First-principles data

Q: What does SCAN give for Tl2SeBr6 (Fm-3m) (remark: doubtful: it includes the strain energy of another functional's geometry)?
A: The formation enthalpy is -0.7 eV per atom.

Task: estimate the DFT (PBE) result for CdHgTe2 (P-6m2) (started as Amm2).
Answer: ρ 6.540 g/cm3, mean NN distance 2.832 Å, length of lattice vector a 4.905 Å, lattice parameter c 6.925 Å and d_min(Hg–any atom) 2.832 Å

Task: estimate the DFT (PBEsol) result for GaAl7As4Sb4 (Cm) (+3% biaxial strain in the (100) plane) (remark: doubtful: the gap is so narrow that the bands may be inverted).
Answer: orientationally averaged effective hole mass (harmonic average) 0.140 m_0

Q: What does DFT (PBEsol) give for BiPO4 (Cmcm) (pressurized to 12 GPa)?
A: The average volume per atom is 12 Å³ per atom.
In experiments on BiPO4 (P21/m) at ambient pressure, the volume is 13.44 Å³/atom (diffraction).

Task: estimate the MACE-MPA-0 (machine-learned potential) result for Cu2CdGeO4 (P-3m1).
Answer: G_VRH 26.77 GPa, Young's modulus E in the Hill approximation 73.68 GPa, C11 116.8 GPa, C12 62.22 GPa, C13 86.32 GPa and C33 278.0 GPa

Task: estimate the DFT (PBEsol) result for SnWO5 (Pmc2_1) (remark: doubtful).
Answer: orientationally averaged effective hole mass (harmonic average) 3.574 m_0

Task: estimate the DFT (PBE) result for CoNiGe2 (Pmm2).
Answer: net magnetic moment μ 0.1 μB per atom

Q: What does DFT (r2SCAN) give for Hf6FeGa2 (P-62m)?
A: The DOS near EF (about ±0.2 eV) is 0.964 states/eV per atom.

Task: estimate the DFT (PBE) result for an isolated sheet of TaSe2 (-2% in-plane biaxial strain).
Answer: DOS near EF (about ±0.2 eV) 0.833 states/eV per atom, strain energy 11.73 meV per atom and mean normal membrane stress (tension positive) -2.771 N/m

Task: estimate the GW (G₀W₀@LDA) result for PbGeC2 (P-4m2) (ε_[110] = +2%, uniaxial).
Answer: calculated band-gap energy 0.7 eV

Q: What does DFT (PBEsol) give for WVO4 (Pc)?
A: The ρ is 7.988 g/cm3, the mean NN distance is 1.918 Å, the length of lattice vector a is 5.447 Å, the b is 4.733 Å, the lattice parameter c is 5.518 Å and the cell angle beta (conventional cell) is 119.1 deg.

Q: What does DFT (PBEsol) give for Sr2MgB2Se6 (C2/m)?
A: The calculated minimum direct band gap is 1.120 eV.

Q: What does DFT (PBE) give for Ta2MoO8 (Cmmm)?
A: The length of lattice vector a is 3.828 Å, the b is 20.89 Å, the lattice parameter c is 3.873 Å, the ρ is 6.282 g/cm3 and the mean NN distance is 1.934 Å.

Q: What does DFT (PBE) give for TiAl3-type TaGa3 (pressurized to 9 GPa)?
A: The length of lattice vector a is 3.766 Å, the lattice parameter c is 8.575 Å, the ρ is 10.65 g/cm3, the mean NN distance is 2.663 Å, the minimum first-shell coordination distance d_min of Ta is 2.663 Å and the longest Ta–neighbour distance in the first coordination sphere is 2.853 Å.
Measurements on TaGa3 (I4/mmm) at ambient pressure find a = 3.79, c = 8.94 Å (diffraction).

Task: estimate the DFT (PBEsol) result for CaZn2P2 (P-3m1) (-3% strain along the [0001] axis, no transverse cell relaxation) (remark: doubtful).
Answer: ε∞ (isotropic average) 11.52 and directionally averaged long-wavelength refractive index 3.394

Task: estimate the rev-vdW-DF2 result for AlB3N4 (Imm2).
Answer: calculated band-gap energy 2.4 eV

Task: estimate the DFT (LDA) result for B1 AgF.
Answer: average Fermi velocity 2.234 10⁵ m/s, C11 109.8 GPa, C12 90.11 GPa and C44 -10.53 GPa

Q: What does DFT (r2SCAN) give for Sn2Ge3S2Te3 (Cm) (ε_[010] = -2.4%, uniaxial)?
A: The length of lattice vector a is 7.784 Å, the b is 4.061 Å, the lattice parameter c is 17.18 Å, the ρ is 5.535 g/cm3, the mean NN distance is 2.702 Å and the minimum first-shell coordination distance d_min of Sn is 2.703 Å.

Task: estimate the DFT (PBE) result for TiN (I4/mmm).
Answer: net magnetic moment μ 0.1 μB per atom

Task: estimate the DFT (PBEsol) result for Ti2SiSn (P-6m2).
Answer: formation enthalpy -0.4 eV per atom

Task: estimate the PET-OMat-S+D3(BJ) (machine-learned potential) result for MgSnN2 (P3m1).
Answer: C44 49.96 GPa

Task: estimate the DFT (PBE) result for Lu2FeGe3 (P6_3/mmc).
Answer: average volume per atom 19 Å³ per atom

Q: What does GFN1-xTB (tight binding) give for GeSi5C6 (P3m1) (at 6 GPa)?
A: The CBM effective mass is 0.63 m_0.

Task: estimate the DFT (PBEsol) result for Sr2TiNbO6 (P4/mmm) (+1.5% equibiaxial strain in (001)).
Answer: length of lattice vector a 4.023 Å, lattice parameter c 7.857 Å, ρ 5.381 g/cm3, mean NN distance 2.133 Å, minimum first-shell coordination distance d_min of O 1.951 Å and longest O–neighbour distance in the first coordination sphere 2.011 Å

Q: What does PBEsol+D3(BJ) give for InBP2 (P-4m2)?
A: The lowest q = 0 optical phonon frequency ν_opt (minus sign if imaginary) is 109.3 cm⁻¹.

Q: What does DFT (PBEsol) give for GaVC2 (P3m1) (ε_[0001] = -2.25%, uniaxial)?
A: The CBM effective mass is 5.52 m_0.

Task: estimate the DFT (PBE) result for Li8TiO6 (R-3).
Answer: ρ 2.617 g/cm3, mean NN distance 1.940 Å, length of lattice vector a 5.391 Å, lattice parameter c 15.08 Å and average Ti-site bond length (6 nearest neighbors) 2.019 Å

Q: What does PET-OMat-S (machine-learned potential) give for SnPdTe2S2 (P2/m)?
A: The lowest q = 0 optical phonon frequency ν_opt (minus sign if imaginary) is 54.09 cm⁻¹.

Task: estimate the PBEsol+D3 result for In2AlN3 (I-4m2).
Answer: orientationally averaged effective hole mass (harmonic average) 0.146 m_0

Task: estimate the vdW-DF-C09 result for FeCo2Ni (P4/mmm) (with the lattice vectors of FePt2Ni).
Answer: calculated band-gap energy 0.0 eV

Q: What does PW91 give for NaGa2 (I4/mmm)?
A: The bulk elastic modulus is 28 GPa.

Q: What does DFT (PBEsol) give for Be3In (P-6m2) (remark: without LO-TO splitting)?
A: The maximum zone-center phonon frequency (no LO-TO splitting) is 598 cm⁻¹.